Calculated properties

formula & symmetry & system & theory & remark & result & expt. \\
\hline
Al₂BeTe₃Se & P1, triclinic & -1.5% [100] uniaxial strain & PET-MAD-S 1.6 (machine-learned potential) & - & cell volume per atom 27 Å³ per atom & - \\
wurtzite GaP & - & (101̄0) biaxial strain, ε = +0.75% & DFT (PBEsol) & - & calculated E_g (direct) 1.274 eV & GaP (P63mc): band gap 2.19 eV (nanostructure, film, 10 K, photoluminescence excitation) \\
CdLi₂GeSe₂S₂ & P1, triclinic & - & DFT (PBEsol) & - & aggregate shear-wave velocity V_S 1.956 km s⁻¹; Debye characteristic temperature from elastic data 230.6 K & - \\
TiAu5 & P-62m & - & hybrid DFT (HSE06) & without LO-TO splitting & highest-frequency Γ mode without LO–TO splitting 198 1/cm & - \\
Sn₃Si₄C₃ & R3m, rhombohedral & (0001) biaxial strain, ε = +2% & PET-OMat-S (machine-learned potential) & without LO-TO splitting & highest-frequency Γ mode without LO–TO splitting 821 1/cm & - \\
AuRhCo₂Ba₂B₄ & C222, orthorhombic & - & DFT (PBEsol) & without LO-TO splitting & highest-frequency Γ mode without LO–TO splitting 712 1/cm & - \\
AlCu₂Pd & P4/mmm, tetragonal & - & DFT (PBEsol) & - & cell volume per atom 13 Å³ per atom & - \\
Mo₂W₃NbC₃ & P3m1, trigonal & - & DFT (PBEsol) & - & bulk elastic modulus 303 GPa & - \\
Cu₂MoWTa₄ & Amm2, orthorhombic & - & HSE12s+SOC & - & density of states within about 0.2 eV of the Fermi energy 0.616 states/eV per atom & - \\
Eu₄SSe₂Te & Cmmm, orthorhombic & - & DFT (r2SCAN) & - & cell volume per atom 29 Å³ per atom & - \\
BiSc₂NaO₆ & R3, rhombohedral & under 16 GPa & hybrid DFT (HSE06) & - & cell volume per atom 11 Å³ per atom & - \\
Sr₃BN₃ & P4/mmm, tetragonal & - & hybrid DFT (HSE06) & doubtful & hole effective mass (harmonic mean over directions) 0.580 m_e & - \\
RuMoTaTi & P4mm, tetragonal & - & DFT (PBEsol) & - & lowest ω_opt(Γ) (< 0 if imaginary) 120.1 1/cm; ρ_ab (phonon-limited, 300 K) 11.14 μΩ·cm; phonon contribution to the c-axis resistivity at 300 K 15.38 μΩ·cm; electron-phonon coupling constant λ 0.414; average distance an electron travels between collisions at 300 K 8.340 nm & - \\
CuNiLaCa & Amm2, orthorhombic & uniaxially strained by -4.5% along [001], zero transverse strain & PET-OMAD-S (machine-learned potential) & doubtful: it relaxed to a cell whose proportions differ from the given one's by over 8% & ΔE vs. the undeformed cell 10.86 meV per atom; uniaxial stress σ (positive in tension) -3.679 GPa & - \\
V₂ZrC₂ & R3̄m, rhombohedral & - & r²SCAN-L & - & calculated band gap 0.0 eV & - \\
GaZnPdRh & F4̄3m, cubic & - & DFT (PBEsol) & - & lowest ω_opt(Γ) (< 0 if imaginary) 153.3 1/cm & - \\
ZnMg₄O₅ & I4/mmm, tetragonal & - & rigid-ion Morse (force field) & - & C44 108.4 GPa; ν_H 0.251; polycrystalline longitudinal sound velocity 8.510 km s⁻¹; aggregate shear-wave velocity V_S 4.910 km s⁻¹; Debye characteristic temperature from elastic data 768.1 K & - \\
TiHfN & P3m1, trigonal & - & PET-OMat-S (machine-learned potential) & - & cell volume per atom 14 Å³ per atom & - \\
In₂Na₂Se₃Te & C2, monoclinic & - & hybrid DFT (HSE06) & - & volumetric mass density 4.090 g cm⁻³; mean nearest-neighbour (NN) spacing 2.690 Å; a 12.96 Å; b 6.747 Å; lattice parameter c 6.880 Å; lattice parameter β (conventional cell) 120.2 degrees & - \\
CuAuSc & P4/mmm, tetragonal & - & r²SCAN+SOC & - & density of states within about 0.4 eV of the Fermi energy 0.324 states/eV per atom & - \\
AlGa₃As₂Sb₂ & Pmm2, orthorhombic & lattice parameters set to Ga₃AlP₂Sb₂ values & GW (G0W0@HSE06) & - & calculated E_g (direct) 1.246 eV & - \\
IrMo₃Zr₂ & R3̄m, rhombohedral & - & SevenNet-l3i5 (machine-learned potential) & without LO-TO splitting & highest-frequency Γ mode without LO–TO splitting 263 1/cm & - \\
Ca₂SrF₆ & P3̄1m, trigonal & (0001) biaxial strain, ε = +0.8% & hybrid DFT (HSE06) & without LO-TO splitting & highest-frequency Γ mode without LO–TO splitting 382 1/cm & - \\
Zn₂TiSi & P4/mmm, tetragonal & (001) biaxial strain, ε = -1% & MACE-MPA-0 (machine-learned potential) & - & lowest ω_opt(Γ) (< 0 if imaginary) 137.1 1/cm & - \\
CrTaC & P3m1, trigonal & (112̄0) biaxial strain, ε = +0.75% & OFR2 & - & calculated band gap 0.0 eV & - \\
AuCsF₆ & R3̄m, rhombohedral & - & optPBE-vdW & - & heat of formation -1.7 eV/atom & - \\
InScY₂N₄ & Pmmm, orthorhombic & - & DFT (PBEsol) & - & cell volume per atom 13 Å³ per atom & - \\
Tl₂MgSe₄ & R3̄m, rhombohedral & - & DFT-LDA & - & heat of formation -0.5 eV/atom & - \\
SnAlV₄C₂ & P6̄m2, hexagonal & - & DFT (PBEsol) & - & cell volume per atom 12 Å³ per atom & - \\
Au₂Rb₅CsC₈N₈ & P1, triclinic & - & HISS+SOC & doubtful: the cell isn't fully relaxed & calculated band gap 6.1 eV & - \\
Zn₅MgTe₆ & P3m1, trigonal & - & MACE-MPA-0+D3(BJ) (machine-learned potential) & - & lowest ω_opt(Γ) (< 0 if imaginary) 21.88 1/cm & - \\
Cu₃Si & Cmmm, orthorhombic & - & DFT-LDA & - & density of states within about 0.2 eV of the Fermi energy 0.259 states/eV per atom; Fermi velocity averaged over the Fermi surface 9.465 10⁵ m/s & - \\